Simulation summary

According to GGA-PBE, a free-standing 2D crystal of rucklidgeite (Bi2PbTe4) (1L) has a conduction band minimum below the vacuum level of 3.69 eV.
According to GGA-PBEsol, the (0 1 0) monoclinic PdTiSi2 surface (P2_1/m, monoclinic) (7.0 Å thick film) has a vacuum work function of 4.54 eV.
According to GGA-PBEsol, a free-standing 2D crystal of GaBi2SbS6 (remark: doubtful) has a conduction band minimum below the vacuum level of 5.06 eV.
According to GGA-PBEsol, the (1 1 0) chalcopyrite InCuSe2 surface (I-42d, tetragonal) (10.2 Å thick film) has a γ_surf of 0.41 J m⁻².
According to GGA-PBEsol, trigonal ordered Hg0.5Zn0.5Te (P3m1, trigonal) has a volume per atom of 31.9 Å^3/atom.
According to r²SCAN, tetragonal Pd6CoMn (P4/mmm, tetragonal) has a theoretical bandgap of 0.00 eV.
At the vdW-DF-cx level, a free-standing 2D crystal of monoclinic In4TeSeS2 (Cm, monoclinic) (2 ML) shows a cleavage energy E_cl of 0.29 J m⁻².
According to DFT-LDA, a neutral Se-on-Cu antisite (site 1 of 3) in CuNiSe2 (P3m1) (36-atom cell, from the pure elements) (remark: doubtful: it includes the strain energy of another functional's geometry) has an E_form of 0.79 eV.
According to GGA-PBEsol, Li_{i}^{×} in rhombohedral ordered In0.4Ga0.6N (R3m, rhombohedral) (supercell of 30 atoms) has a maximum change in position of a host atom of 0.125 Å.
According to GGA-PBEsol, the (1 1 0) tetragonal SnS2 surface (I-42d, tetragonal) (10.2 Å thick film) has an IP of 6.48 eV. Experiment gives SnS2 (P-3m1) an ionisation energy of 6.44 eV (single crystal, 300 K, slight surface contamination, possible band bending, XPS).
According to PW91, monoclinic CuCdMg4O6 (P2/m, monoclinic) has a theoretical largest energy gap near the Fermi level of 1.466 eV and a theoretical electronic gap between occupied and empty levels of 0.412 eV.
According to GGA-PBE, GeC4Si3 (P3m1) has a formation enthalpy of 0.04 eV per atom.
At the PBE+D3(BJ) level, a free-standing 2D crystal of monoclinic ordered SnS1.25Se0.75 (Cm, monoclinic) (1L) shows a theoretical bandgap of 0.91 eV. Measurements on bulk SnS1.25Se0.75 (alloy, P-3m1) find an optical gap of 1.71 eV (300 K, piezoreflectance).
According to PET-OMat-S (machine-learned potential), the (0 1 0) monoclinic NiPtGeSi surface (P2_1/m, monoclinic) (7.2 Å thick film) has a γ_surf of 1.29 J m⁻².
At the GGA-PBEsol level, rock-salt ScN (Fm-3m) shows a lattice parameter along the a axis of 4.473 Å. Measurements on ScN (Fm-3m) find a = 4.502 Å (rocksalt).
According to GGA-PBE, the (0 0 1) scheelite-type ReAgO4 surface (8.7 Å thick film) has a γ_surf of 0.15 J m⁻².